DFT results

| compound | space group | case | theory | remark | result | lab value |
|---|---|---|---|---|---|---|
| Tl-2212 (TBCCO-2212) | - | - | B3LYP | - | mean atomic volume 15.5 A^3/atom | volume = 14.52 Å³/atom (diffraction) |
| monoclinic chromous fluoride | P2₁/c, monoclinic | - | OFR2 | - | mean atomic volume 12.9 A^3/atom | volume = 12.96 Å³/atom (diffraction) |
| triclinic dipotassium dimolybdate | P1̄, triclinic | on the r2SCAN+D4 structure | r2SCAN | of the electrons alone, at long wavelengths | refraction index 1.79; Δn 0.223 | - |
| wolframite-type MgWO4 | P2/c | - | PBE | - | ΔHf -2.43 eV/atom | formation enthalpy = -366.3 kcal/mol (298 K) |
| brucite MDH | - | - | r2SCANh | - | high-frequency dielectric constant 2.45 | electronic permittivity = 2.5 (brucite, single crystal, along c, square of measured refractive index) |
| monoclinic monocalcium dialuminate | C2/c, monoclinic | - | LDA | - | mean atomic volume 12.1 A^3/atom | volume = 12.40 Å³/atom (diffraction) |
| common salt | - | - | revTPSS | - | vL 4.54 km/s; transverse speed of sound 2.66 km/s; Debye temperature θD 309 K | longitudinal speed of sound = 4.549 km/s (halite), transverse speed of sound = 2.63 km/s (halite, isotropic polycrystalline average), Debye temperature = 281 K (representative value) |
| cubic Laves phase HfV₂ | - | - | revPBE | - | magnetic moment 0.30 Bohr magnetons per atom | - |
| Gd-211 (Gd-211) | - | - | HSE06+D3 | - | high-frequency dielectric constant 4.35 | - |
| tetragonal lanthanum oxide chloride | - | - | HSE06+D3 | - | mean atomic volume 18.8 A^3/atom | volume = 19.47 Å³/atom (293 K, diffraction) |
| vacancy-ordered double perovskite cesium hexabromotellurate(IV) | Fm3̄m, cubic | - | rev-vdW-DF2 | - | mean atomic volume 36.0 A^3/atom | volume = 35.71 Å³/atom (diffraction) |
| cubic europium | Im3̄m, cubic | - | HSEsol | - | orientation-averaged shear modulus G 9.81 GPa; E_iso 23.6 GPa; Poisson's ratio of a randomly oriented polycrystal 0.203 | Eu (bcc, Im-3m): shear modulus = 7.9 GPa (300 K), Young's modulus = 18.2 GPa, Poisson's ratio = 0.152 |